DFT results

When Ti3Hf3N4 (R32, no. 155) (under 8 GPa) is calculated with GGA-PBEsol, the DOS near EF (about ±0.2 eV) is 0.391 states/eV per atom.

Experimentally, unstrained Ni (Fm-3m) has an ordered moment of 0.6 μB (for Ni, reduced to saturation at 0 K). We ran rSCAN on hcp Ni (+1.5% (0001) biaxial strain) and found that its DOS near EF (about ±0.2 eV) is 1.956 states/eV per atom, its spin polarization ratio near the Fermi energy is -85.76 % and its largest on-site spin moment is 0.733 μ_B.

When Rh is calculated with GGA-PBEsol, the DOS near EF (about ±0.2 eV) is 1.272 states/eV per atom and the Fermi velocity averaged over the Fermi surface is 6.198 10⁵ m/s.

When Pb3Ge2Sn (P3m1, no. 156) is calculated with r²SCAN, the DOS near EF (about ±0.2 eV) is 0.174 states/eV per atom.

We ran PBE+D3(BJ) on PbSiAs2 (R3m, no. 160) and found that its DOS near EF (about ±0.2 eV) is 0.154 states/eV per atom and its Fermi velocity averaged over the Fermi surface is 3.736 10⁵ m/s.

We ran BLYP on Cu and found that its DOS near EF (about ±0.2 eV) is 0.294 states/eV per atom and its Fermi velocity averaged over the Fermi surface is 11.45 10⁵ m/s.

We ran WC on InAuCu2 (F-43m, no. 216) and found that its DOS near EF (about ±0.2 eV) is 0.269 states/eV per atom and its Fermi velocity averaged over the Fermi surface is 12.69 10⁵ m/s.

When PbPtMg2 (P63/mmc, no. 194) (under 2 GPa) is calculated with GGA-PBE, the DOS near EF (about ±0.2 eV) is 0.187 states/eV per atom.

We ran PW91 on TlYbSSe (R3m, no. 160) and found that its DOS near EF (about ±0.2 eV) is 1.818 states/eV per atom and its Fermi velocity averaged over the Fermi surface is 1.063 10⁵ m/s.

When LuNi2B2C (I4/mmm) is calculated with GGA-PBE, the DOS near EF (about ±0.2 eV) is 0.507 states/eV per atom.

We ran RPBE on Al2NiRh (P4/mmm, no. 123) (-3.6% equibiaxial strain in (001), other strain components zero) and found that its DOS near EF (about ±0.2 eV) is 0.389 states/eV per atom, its Fermi velocity averaged over the Fermi surface is 5.106 10⁵ m/s, its strain energy is 41.45 meV atom⁻¹ and its average in-plane normal stress (+ tensile, − compressive) is -15.33 GPa.

Experiment gives NbC (Fm-3m) a shear modulus of 182 GPa, a Young's modulus of 580 GPa, a C11 of 620 GPa (rock salt, single crystal) and a C12 of 200 GPa (rock salt, single crystal). When cubic NbC is calculated with GGA-PBE, the DOS near EF (about ±0.2 eV) is 0.371 states/eV per atom, the Fermi velocity averaged over the Fermi surface is 8.039 10⁵ m/s, the G_Hill is 202.2 GPa, the Young's modulus E in the Hill approximation is 495.7 GPa, the C11 is 656.5 GPa and the C12 is 123.9 GPa.

When VMoS2Se2 (P3m1, no. 156) is calculated with PBE+D3(BJ) (remark: doubtful: the average over energy may be far from the value at the Fermi level itself, and can even change the other way), the DOS near EF (about ±0.2 eV) is 0.287 states/eV per atom and the spin polarization ratio near the Fermi energy is -38.41 %.

When CoPtPdNi (Pmmm) is calculated with LDA (VWN), the DOS near EF (about ±0.2 eV) is 1.524 states/eV per atom, the Fermi velocity averaged over the Fermi surface is 2.593 10⁵ m/s, the spin polarization ratio near the Fermi energy is -68.82 % and the largest on-site spin moment is 1.951 μ_B.

We ran GGA-PBE on CuRu3 (P-6m2, no. 187) and found that its DOS near EF (about ±0.2 eV) is 0.723 states/eV per atom and its Fermi velocity averaged over the Fermi surface is 5.173 10⁵ m/s.

When Ta2CN (P-6m2) (+1.2% uniaxial strain along [0001]) is calculated with GGA-PBEsol, the DOS near EF (about ±0.2 eV) is 0.531 states/eV per atom and the Fermi velocity averaged over the Fermi surface is 3.826 10⁵ m/s.